Simulation summary

Crystal; Space group; Case; Method; Result; lab value
ZnMgS2; #26; -; HSE; calculated Eg (direct) 3.902 eV; -
Y2H2ClI3; #156; -; DD-PBE0; calculated Eg (direct) 4.652 eV; -
Al3GaIn2P6; #157; -; HSE; calculated Eg (direct) 2.462 eV; -
SnPb3S4; #123; -; HSE; calculated Eg (direct) 0.358 eV; -
Sn3S2Se4; Cm; -; HSE06+D3(BJ); calculated Eg (direct) 1.498 eV; -
Cd5S2Se3; #44; -; HSE12s; calculated Eg (direct) 1.744 eV; -
WSrO4; #13; -; HSE; calculated Eg (direct) 5.000 eV; -
ZnMg3O4; #65; -1% biaxial strain parallel to (001); B3LYP; calculated Eg (direct) 5.883 eV; -
isokite (MgCaPO4F); -; under +2.25% shear between [100] and [010]; GGA-PBEsol; calculated Eg (direct) 5.740 eV; -
Hf2N2S; #71; -; TPSS; calculated Eg (direct) 2.163 eV; -
NaLa2TaO6; P21/c; +1% uniaxial strain along [100]; r2SCAN+SOC; calculated Eg (direct) 4.620 eV; -
CuBiOS; #129; -; LDA; calculated Eg (direct) 0.593 eV; band gap = 1.07 eV (approximate)
Sn2ZrC3; #44; -; HSE; calculated Eg (direct) 1.989 eV; -
CdPb4STe4; #166; under uniaxial strain of +3% in the [1-100] direction, other dimensions fixed; r2SCAN0+SOC; "calculated Eg (direct) 1.143 eV; energy difference ΔE with respect to the unstrained lattice 2.485 meV atom⁻¹; uniaxial stress σ (positive in tension) 0.858 GPa"; -
Al5InAsSb5; #156; at p = 3 GPa; r²SCAN; calculated Eg (direct) 1.035 eV; -
K2PtS2; Cmc21; at 4 GPa; GW (G0W0@PBE); calculated Eg (direct) 3.140 eV; -
cubic perovskite ZrBaO3; -; -1% axial strain in the [001] direction; QSGW; calculated Eg (direct) 5.945 eV; unstrained ZrBaO3 (cubic perovskite, Pm-3m): smallest direct gap = 5.3 eV (Γ-Γ)
Sb2S2Se; #166; at p = 4.5 GPa; HSE12; calculated Eg (direct) 0.576 eV; Sb2S2Se (alloy, Pnma): band gap = 1.42 eV (film, optical transmission)
monoclinic Ga2S3; -; +1.2% biaxial strain parallel to (001); GGA-PBEsol; calculated Eg (direct) 1.758 eV; unstrained Ga2S3 (Cc): band gap = 2.8 eV
Sn2Pb2SSe3; #25; +0.75% axial strain in the [010] direction; r²SCAN; calculated Eg (direct) 0.172 eV; -
α-rhombohedral B; -; -; HISS; calculated Eg (direct) 2.673 eV; B (amorphous): smallest direct gap = 1.38 eV (film, from spectral dependence of imaginary permittivity, optical constants)
ZnBeMg2S4; #160; -; r2SCAN0; calculated Eg (direct) 5.118 eV; -
powellite (MoCaO4); -; +2% axial strain in the [001] direction; GGA-PBEsol; calculated Eg (direct) 3.389 eV; unstrained MoCaO4 (I41/a): band gap = 4.76 eV (single crystal, optical absorption edge)
B1 CdS; -; -0.5% axial strain in the [110] direction; HSE; calculated Eg (direct) 2.738 eV; unstrained CdS (hexagonal (wurtzite), P63mc): band gap = 2.44 eV (powder, UV-Vis diffuse reflectance)